Calculated properties

At the GGA-PBE level, CuGa2O4 (copper(II) gallate) [Fd-3m] (remark: not the ground state) shows a V/N of 11 Å3/atom. At the GGA-PBE level, hexagonal diamond silicon ((10-10) plane strained biaxially by +1%) shows a V/N of 21 Å3/atom. Experiment gives unstrained Si (Fd-3m) a volume of 20.02 Å³/atom (298 K, diffraction). At the GFN1-xTB (tight binding) level, Ge5Si3 [R3m] shows a V/N of 23 Å3/atom. At the PET-MAD-S 1.6+D3(BJ) (machine-learned potential) level, Al4As5Ga [Cm] (-1% strain applied along the [001] axis) shows a V/N of 22 Å3/atom. At the rVV10 level, alpha-tin monoxide shows a V/N of 19 Å3/atom. When SnO (P4/nmm) is measured, the volume is 17.48 Å³/atom (diffraction). At the optB86b-vdW level, AlGaN2 [P3m1] (-1% uniaxial strain along [1-100]) shows a V/N of 11 Å3/atom. According to GGA-PBE, Sc3InAlN5 [R3m] (-2% uniaxial strain along [1-100]) has a V/N of 11 Å3/atom. At the PBE+D3(BJ) level, Mo4S3Se4Te [Pm] (-0.5% uniaxial strain along [010]) shows a V/N of 19 Å3/atom. According to EAM (force field), NiCu7 [C2/m] (+1.2% biaxial strain in the (001) plane) has a V/N of 12 Å3/atom. At the EAM (force field) level, Co3Fe4Pt [Cmmm] (-2% strain applied along the [010] axis) shows a V/N of 11 Å3/atom. At the DFT-LDA level, C5Ge3Si4Sn4 [P3m1] shows a V/N of 16 Å3/atom. According to PET-OMAD-S (machine-learned potential), LiSbSe2 [Cm] ((001) plane strained biaxially by -1.5%) has a V/N of 23 Å3/atom. According to rev-vdW-DF2, NbTe4W [P-6m2] has a V/N of 26 Å3/atom. According to PET-OMat-S (machine-learned potential), MgSSeZn [P3m1] has a V/N of 23 Å3/atom. At the MEAM (force field) level, V2Ni [Fm-3m] (at 12 GPa) shows a V/N of 15 Å3/atom. According to r2SCAN+D3(BJ), In3GaTe4 [P3m1] (-2% biaxial strain in the (0001) plane) has a V/N of 34 Å3/atom. According to GGA-PBEsol, In3Ga2P5 [R3m] (-1.5% biaxial strain in the (0001) plane) has a V/N of 23 Å3/atom. At the LAK level, Ge3Si4Sn3 [Imm2] shows a V/N of 26 Å3/atom. According to GGA-PBEsol, TeCrO6 [P4cc] (at 2.5 GPa) has a V/N of 12 Å3/atom. According to SevenNet-0 (machine-learned potential), O9Pb3Ti2Zr [P4mm] ((100) plane strained biaxially by -1.2%) has a V/N of 14 Å3/atom. According to GGA-PBE, Au2Cl3Cs2I3 [Fmm2] (-1.2% strain applied along the [001] axis) has a V/N of 39 Å3/atom. According to PBE+D3(BJ), AsIn5P4 [Imm2] has a V/N of 26 Å3/atom. At the revPBE level, Mg2Cd2Se3Te [Cm] shows a V/N of 31 Å3/atom. At the DFT-LDA level, Bi2In2Ni [I4mm] shows a V/N of 23 Å3/atom.